Zr4Cu4SiGe3As4 (I-42m) | SOGGA | volume per atom: 16 Å^3/atom
Ta4IrCo (P4/mcc) | DFT-PBEsol | volume per atom: 16 Å^3/atom
Ba2GeO4 (Ama2) | DFT-r2SCAN | volume per atom: 18 Å^3/atom
Al2MoW4 (R-3m, #166) | PET-OMat-S (machine-learned potential) | volume per atom: 16 Å^3/atom
Ti2Al (P-62m) | DFT-r2SCAN | volume per atom: 17 Å^3/atom
Rb2Se5 (C2/m) | WC | volume per atom: 30 Å^3/atom; vs measured: Rb2Se5 (P212121): volume 32.22 Å³/atom (diffraction)
SrAuP (I41md, #109) | MACE-MPA-0 (machine-learned potential) | volume per atom: 24 Å^3/atom
RuPdAs (F-43m) | DFT-PBEsol | volume per atom: 16 Å^3/atom
MgZnS2 (Pnma, #62) | SevenNet-0 (machine-learned potential) | volume per atom: 20 Å^3/atom
CaRuGa2 (Pnma, #62) | MACE-MPA-0 (machine-learned potential) | volume per atom: 19 Å^3/atom
ZrTiNi2Ge2 (P-4m2, #115) | MS-PBEl | volume per atom: 16 Å^3/atom
zinc-blende AlAs (F-43m) | DFT-PBEsol | volume per atom: 23 Å^3/atom; vs measured: volume 22.67 Å³/atom (diffraction)
SnPb3F12 (P4/mmm, #123) | DFT-PBEsol | volume per atom: 22 Å^3/atom
BaNiO3 (P63mc, #186) | DFT-PBEsol | volume per atom: 13 Å^3/atom; vs measured: volume 13.20 Å³/atom (diffraction)
Ta2Mo3Fe (R-3m) | SevenNet-0 (machine-learned potential) | volume per atom: 16 Å^3/atom
KCN5O2 (Cc, #9) | SevenNet-l3i5 (machine-learned potential) | volume per atom: 15 Å^3/atom